First-principles data

formula  space group  expt.  method  volume per atom [A^3/atom]
RbTaF6  R-3  -  r2SCAN  16
SrAu2Si2  I4/mmm  volume = 19.36 Å³/atom (diffraction)  r2SCAN  20
rhombohedral Ac₂Rh₃Zn  R-3m  -  PBE  21
tetragonal NaMgSb  P4/nmm  volume = 27.57 Å³/atom (diffraction)  HSE06  28
hexagonal ordered In₀.₅Ga₀.₅Se₀.₅S₀.₅  P6₃mc  -  rev-vdW-DF2  26
trigonal LiCoS₂  P-3m1  -  r2SCAN  14
monoclinic NaNbO₂(OH)₂  Pc  -  r2SCAN  10
hexagonal BaNb₂WSe₆  P-62m  -  HSE06  26
Na5Si(PO4)3  R-3  -  PBEsol  12
orthorhombic W₃Be₂B₂  Imm2  -  r2SCAN  10
orthorhombic Be₂PI  Pna2₁  -  r2SCAN  20
L21 Pd₂ZrIn  -  -  r2SCAN  18
orthorhombic Na₂Ba₂O  Ibam  -  r2SCAN  44
cubic BaSrInNbO₆  F-43m  -  r2SCAN  14
TaTe2  P63/mmc  TaTe2 (C2/m): volume = 26.32 Å³/atom (diffraction)  LDA  25
tetragonal RhSn₂  I4/mcm  volume = 19.25 Å³/atom (diffraction)  r2SCAN  20